{"formula": "VO(AsO4)", "sg": "Cc", "xc": "r2SCAN+U", "mean atomic volume [A^3/atom]": 13.1, "observed": "VO(AsO4) (P21/c): volume = 11.92 Å³/atom (298 K, diffraction)"}
{"formula": "F8Fe2Ni", "sg": "Immm, orthorhombic", "xc": "PBE", "formation energy per atom [eV/atom]": -1.98}
{"formula": "La2ZrN2S2", "sg": "I4/mmm", "xc": "r2SCAN+rVV10", "density ρ [g/cm^3]": 5.75, "E_compound − E_competing phases [meV atom⁻¹]": 22, "E_coh [eV/atom]": 6.50}
{"formula": "HfNNaO", "sg": "P3m1, trigonal", "xc": "r2SCAN", "net magnetization [μB/atom]": 0.00}
{"formula": "Ca2O6ReTc", "sg": "P2_1/c, monoclinic", "case": "double counting: following, kelvin: 600", "xc": "PBEsol+DMFT at 600 K", "relative DMFT spectral weight of the magnetic ions at the poorer gap edge (taken as 0 for no gap or a gap set by a wide band) [%]": 0.0}
{"formula": "LiSbSr", "sg": "Pnma, orthorhombic", "xc": "PBE", "density ρ [g/cm^3]": 4.33, "E_compound − E_competing phases [meV atom⁻¹]": -80, "E_coh [eV/atom]": 2.94}
{"formula": "F8GePb", "sg": "C2/m, monoclinic", "xc": "r2SCAN", "density ρ [g/cm^3]": 5.19, "E_compound − E_competing phases [meV atom⁻¹]": 6, "E_coh [eV/atom]": 3.66}
{"formula": "Co7Si", "sg": "Im-3m, cubic", "xc": "r2SCAN", "density ρ [g/cm^3]": 8.35, "E_compound − E_competing phases [meV atom⁻¹]": 10, "E_coh [eV/atom]": 4.83, "DOS(EF) [per eV per atom]": 0.77}